Simulation summary

[PBEsol] MnTiSb(010) surface in Pnma, no. 62, d_slab = 7.6 Å (remark: doubtful): work function = 4.22 eV
[WC] Fe2VSc(110) surface in P4/mmm, no. 123, d_slab = 8.2 Å: work function = 3.55 eV
[PBEsol+DMFT] Fe2CrV in F-43m, no. 216: long-time d-shell moment in the paramagnet (maximum over sites) = 1.348 μ_B, max. d-shell μ_inst = 2.136 μ_B
[HSE06] ZnCu2Sr2O2S2 in I4/mmm, no. 139: computed widest gap in the density of states around EF = 2.296 eV, computed energy of the lowest unoccupied state relative to the highest occupied state = 2.296 eV; vs expt.: band gap 2.5 eV
[HSEsol] Ir2CoNiAl4 in P4/mmm: density of states within about 0.4 eV of the Fermi energy = 0.198 states/eV per atom, spin polarization near EF = 30.32 %, maximum local spin moment = 1.343 μ_B
[PBEsol] ordered Ba0.2Ca0.8Pd in P4/mmm, no. 123, Pt replacing Pd (13-fold site), on 1 of 20 sublattice sites: density of states within about 0.4 eV of the Fermi energy = 0.368 states/eV per atom
[r2SCAN] K2Hg2AsSb in P3m1: computed band gap = 0.00 eV
[r2SCAN+D3(BJ)] Mg2SiO4(010) surface in Fddd, no. 70, d_slab = 11.6 Å: E_surf = 1.22 J/m^2
[PBEsol] Ta3Ba4LiO12 in Im-3m, no. 229, neutral Li-on-Ta antisite defect, cell size N_atoms = 40 (remark: doubtful): computed widest gap in the density of states around EF = 2.722 eV
[LDA] ordered W0.25Mo0.75S1.5Se0.5 in Imm2, no. 44, neutral S-on-Se antisite defect, relative to the pure elements, supercell of 24 atoms (remark: doubtful: it includes the strain energy of another functional's geometry): defect formation energy = -0.56 eV
[r2SCAN] Zn2Pt3La2 in P2_1/m, no. 11: a-axis lattice constant = 4.132 Å, b = 7.473 Å, length of lattice vector c = 9.739 Å
[optPBE-vdW] ordered Hf0.8Zr0.2S1.2Se0.8 in P3m1, no. 156: computed widest gap in the density of states around EF = 0.619 eV, computed energy of the lowest unoccupied state relative to the highest occupied state = 0.619 eV
[optB88-vdW] In2Pt9Mo in P4/mmm, no. 123, neutral Pt vacancy (site 2 of 4), cell size N_atoms = 24: density of states within about 0.4 eV of the Fermi energy = 0.632 states/eV per atom
[HSE12s] AuNiPd2 in P4/mmm, no. 123, Ag replacing Au, x_Ag = 25%: density of states within about 0.4 eV of the Fermi energy = 0.225 states/eV per atom, spin polarization near EF = -18.26 %, total spin magnetic moment of the cell = 7.507 μ_B, maximum local spin moment = 1.701 μ_B
[r2SCAN] ordered LiBa0.5Ca0.5P in P-3m1, no. 164, neutral P vacancy, relative to the pure elements, supercell of 54 atoms: defect formation energy = 4.27 eV
[optPBE-vdW] Zn5MgS5Se in P3m1, no. 156, neutral Se-on-S antisite defect (site 5 of 5), relative to the pure elements, supercell of 48 atoms: defect formation energy = 0.45 eV
[r2SCAN] Ru3MoTi4 in P4/mmm, no. 123, Nb replacing Ti (next to 8 Ru), on 1 of 16 sublattice sites: substitution energy = 0.78 eV
[LDA] In2Ga3N5 in Imm2, neutral Ga vacancy (site 2 of 2), 30-atom cell, from the pure elements (remark: doubtful: it includes the strain energy of another functional's geometry): defect formation energy = 8.19 eV
[PET-OMAD-S (machine-learned potential)] ZrYN2 in R-3m, no. 166: ΔHf = -1.96 eV per atom
[r2SCAN+D3(BJ)-ATM] Sc3Te4 in C2/m, no. 12 (remark: doubtful: it includes the strain energy of another functional's geometry): ΔHf = -1.47 eV per atom
[PBEsol] NiAlP, (110) film, about 12 Å thick (on the ordered crystal's own axes), with In for the outermost Al: average nearest-neighbour interatomic distance = 2.336 Å, thickness d from the bottommost to the topmost atom = 10.88 Å, substituent–host NN distance in the slab = 2.629 Å
[r2SCAN+SOC] CaRhBi in Pnma (remark: doubtful: it includes the strain energy of another functional's geometry): ΔHf = -0.61 eV per atom
[PBEsol] NiEu2BaO5 in Immm, no. 71, La replacing Ba, on 1 of 4 sublattice sites (remark: doubtful): total spin magnetic moment of the cell = 56.13 μ_B
[r2SCAN] Cu4Ta5Ge4(101) surface in I4/m, no. 87, d_slab = 10.3 Å: work function = 4.26 eV